First-principles data

niobium diphosphide (#12), (1 0 0) facet, t<sub>film</sub> = 7.7 Å by hybrid DFT (HSE06) => calculated band gap 0.00 eV
Ag<sub>2</sub>GeS<sub>3</sub> (#36), (1 0 0) facet, t<sub>film</sub> = 5.8 Å by DFT (LDA) => electron affinity 4.48 eV
TiPtSi (#62), (0 0 1) facet, t<sub>film</sub> = 11.0 Å by r2SCAN+SOC (remark: doubtful: it includes the strain energy of another functional's geometry) => surface energy 2.41 J/m²
brookite TiO2 (Pbca), (010) surface, 13.8 Å film by hybrid DFT (HSE06) => electron affinity 5.02 eV [experimental value: TiO2 (rutile, P42/mnm): electron affinity = 4 eV (single crystal, derived from Au barrier height, assuming effective mass 9 m0, Au Schottky barrier)]
MnFeNi (#156), (11-20) facet, t<sub>film</sub> = 4.9 Å by MEAM (force field) => surface energy 1.92 J/m²
Bi<sub>2</sub>Sb<sub>2</sub>Te<sub>5</sub>Se, free-standing 2D crystal by LAK (remark: doubtful) => ionization potential 5.44 eV
1T-tantalum disulfide, free-standing 2D crystal, number of layers: 2 by DFT (LDA) => cleavage energy 0.30 J/m²
Ge2STe (Cm), (010) surface, 6.0 Å film by WC => electron affinity 4.15 eV
Ta<sub>2</sub>TiNbB<sub>4</sub> (#10) by PET-OMat-S (machine-learned potential) => volume 12.0 Å³ per atom
PdNiGe<sub>2</sub> (#31), (1 0 0) facet, t<sub>film</sub> = 14.3 Å by DFT (PBE) => surface energy 1.19 J/m²
tetradymite-type Bi<sub>2</sub>SeTe<sub>2</sub>, free-standing 2D crystal, number of layers: 3 by r2SCAN+D3(BJ) => calculated band gap 0.71 eV [experimental value: Bi2SeTe2 (R-3m): band gap = 0.3 eV (n-type)]
CdHgTe<sub>2</sub> (#115), arsenic dopant on a tellurium site (AsTe), on 1 of 16 sublattice sites by DFT (PBEsol) => calculated gap between filled and empty levels 0.000 eV
Ga<sub>2</sub>NAs (#12), (1 1 0) facet, t<sub>film</sub> = 6.8 Å by DFT (PBEsol) => work function 4.42 eV
Rb<sub>2</sub>Cd<sub>8</sub>As<sub>5</sub>P (#6) by DFT (PBE) => mean distance from As to its 4 nearest neighbours 2.763 Å, mean distance from P to its 4 nearest neighbours 2.622 Å
Hf<sub>2</sub>Zr<sub>3</sub>VN<sub>6</sub> (#5) by DFT (PBEsol) => density of states within about 0.4 eV of the Fermi level 0.387 states/eV per atom
Ga<sub>2</sub>SeS (#164), free-standing 2D crystal, number of layers: 2 by HSE06@PBE => calculated band gap 2.56 eV
La3SiI5 (P-1) by hybrid DFT (HSE06) => calculated band gap 0.92 eV
SnGe<sub>3</sub>O<sub>8</sub> (#65), neutral tin on the germanium site (SnGe) (site 1 of 2), 24-atom cell, μ<sub>i</sub> = μ<sub>i</sub>(pure element) by DFT (PBEsol) => defect formation energy 0.33 eV
AlScO3 (P3m1) by HSEsol => calculated band gap 5.18 eV
layered hexagonal aluminum nitride by hybrid DFT (HSE06) => calculated band gap 4.54 eV [experimental value: AlN (2H, P63mc): band gap = 6.2 eV (direct)]
gallium antimonide, (1 1 0) facet, t<sub>film</sub> = 8.8 Å by PBE+D3 => ionization potential 4.56 eV [experimental value: ionisation energy = 4.79 eV (single crystal, (110) face, 1x1 surface)]
Hf<sub>4</sub>Se<sub>3</sub>S<sub>5</sub> (#8) by PBE+D3(BJ) => density 6.767 g/cm³, mean distance to the nearest neighbour 2.571 Å, lattice constant a 12.63 Å, lattice constant b 7.294 Å, lattice constant c 5.921 Å, β of the conventional cell 90.62 °
W3MoSe8 (P-6m2), neutral Se vacancy (site 4 of 4), 36-atom cell by HSE06@PBE => calculated gap between filled and empty levels 0.749 eV
Al (Fm-3m), (111) surface, 20.9 Å film by MS2 => work function 3.99 eV [experimental value: work function = 4.24 eV (fcc, (111) face)]